First-principles data

Formula, Symmetry, Case, Method, Bulk elastic modulus [GPa], experiment
Ce2AsO2, P-3m1, -, DFT (r2SCAN), 113, -
chromium diboride, R-3m, no spin, DFT (r2SCAN), 298, "CrB2 (P6/mmm): bulk modulus = 240.2 GPa (single crystal, 300 K, rectangular parallelepiped resonance)"
Sr2VSiO6, Fm-3m, -, DFT (r2SCAN), 195, -
TlPrHgTe3, Cmcm, -, r2SCAN+rVV10, 27, -
Mg2TiB6, P6/mmm, -, DFT-PBE, 179, -
GdPd2Pb, Fm-3m, -, DFT (r2SCAN), 103, -
TlCuBr2, I-42d, -, r2SCAN+rVV10, 28, -
NdCoGa, Pnma, -, DFT-PBE, 85, -
BaSrPb, Pnma, -, r2SCAN+rVV10, 25, -
TlZrSe2, P6_3/mmc, no spin, DFT (r2SCAN), 54, -
CoNbO4, I41md, -, r2SCAN+U, 237, -
BaAl2ThO6, P4/mmm, -, DFT (r2SCAN), 203, -
CoNi3Ge3Sb, Pm, -, DFT (r2SCAN), 139, -
ZnCr2O2Cl4, P21/c, -, r2SCAN+rVV10, 37, -
Tl2PoSe4, C2/m, -, r2SCAN+rVV10, 29, -
BaHgO2, R-3m, -, DFT (r2SCAN), 52, -
Cs2NiO2, I4/mmm, -, DFT (r2SCAN), 26, -
NaMgAs, F-43m, -, DFT (r2SCAN), 44, -
LaCuGe, P6_3/mmc, -, DFT (r2SCAN), 83, -
LaB3O6, R3, -, DFT (r2SCAN), 173, -
Li3BSe3, P6_3/m, -, DFT-PBE, 16, -
vanadium oxyhydroxide, P2_1/c, -, r2SCAN+rVV10, 164, -
SrBe3O4, P-62c, no spin, DFT-PBE, 136, -
RePdPt7Pb, I4/mmm, -, DFT (r2SCAN), 230, -
GdLuAl6, Fm-3m, -, DFT (r2SCAN), 84, -
Zr2Ta3Os2Ir3, Immm, -, DFT-PBE, 223, -
Rb3AuS2, R-3c, -, r2SCAN+rVV10, 22, -
Ti3Al2B4N3, P-3m1, -, DFT-PBE, 252, -
CoGe2, Cmce, -, DFT (r2SCAN), 145, -
LiCo2As2, I4/mmm, -, DFT (r2SCAN), 80, -
NpCo2Al, Fm-3m, -, DFT (r2SCAN), 127, -
PbCdTi2O6, R-3, -, DFT (r2SCAN), 43, -